α-copper(I) gallium oxide, under uniaxial strain of +3.6% in the [0001] direction by LDA → volume per atom 10.9 Å3/atom [observed: unstrained CuGaO2 (R-3m): volume = 11.32 Å³/atom (diffraction)]
AgAuSn in I4/mmm by PBEsol → c$_{33}$ 131.8 GPa, c$_{44}$ 28.51 GPa, ν$_{VRH}$ 0.384, polycrystalline longitudinal sound velocity 3.341 km s⁻¹, polycrystalline shear wave velocity 1.449 km s⁻¹, Debye temperature Θ$_{D}$ from the average sound velocity 180.4 K
Y$_{2}$C (yttrium hypocarbide) in R$\bar{3}$m, -3% isotropic strain within the (0001) plane by r²SCAN → volume per atom 22.0 Å3/atom [observed: unstrained Y2C (R-3m): volume = 22.71 Å³/atom (diffraction)]
L12 Ir$_{3}$Zr, +3% isotropic strain within the (001) plane by PET-OMAD-S (machine-learned potential) → volume per atom 15.7 Å3/atom [observed: unstrained Ir3Zr (Pm-3m): volume = 15.33 Å³/atom (diffraction)]
PdHf$_{2}$ in I4/mmm, +1% isotropic strain within the (001) plane by PBE → volume per atom 19.7 Å3/atom [observed: unstrained PdHf2 (I4/mmm): volume = 19.48 Å³/atom (diffraction)]
SrMoS4 in I41/a by PBEsol (remark: doubtful) → one-third of the trace of the high-frequency dielectric tensor 7.586, orientationally averaged refractive index in the long-wavelength limit 2.754
calcium dicarbide-I in I4/mmm, under uniaxial strain of -3% in the [110] direction by r²SCAN → volume per atom 15.7 Å3/atom [observed: unstrained CaC2 (P-1): volume = 16.32 Å³/atom (diffraction)]
CuAu-ordered AlGaAs2 in P-4m2 by PET-OMAD-S (machine-learned potential) → polycrystalline shear wave velocity 2.865 km s⁻¹, Debye temperature Θ$_{D}$ from the average sound velocity 334.2 K
wurtzite GeC in P63mc, at 1.5 GPa by WC → electron band mass 0.33 mₑ
Zn$_{2}$SrSb$_{2}$ in P$\bar{3}$m1, +1.5% isotropic strain within the (0001) plane by r²SCAN → relative change in the (0001) interplanar spacing -1.041 %
zinc-blende boron nitride, P = 16 GPa by non-SCC DFTB (tight binding) → volume per atom 6.0 Å3/atom [observed: BN (F-43m) at ambient pressure: volume = 5.91 Å³/atom (diffraction)]
Mg$_{2}$CaAs$_{2}$ in P$\bar{3}$m1, fixed CaMg$_{2}$Sb$_{2}$ cell by PBEsol → orientationally averaged effective hole mass (harmonic average) 0.177 mₑ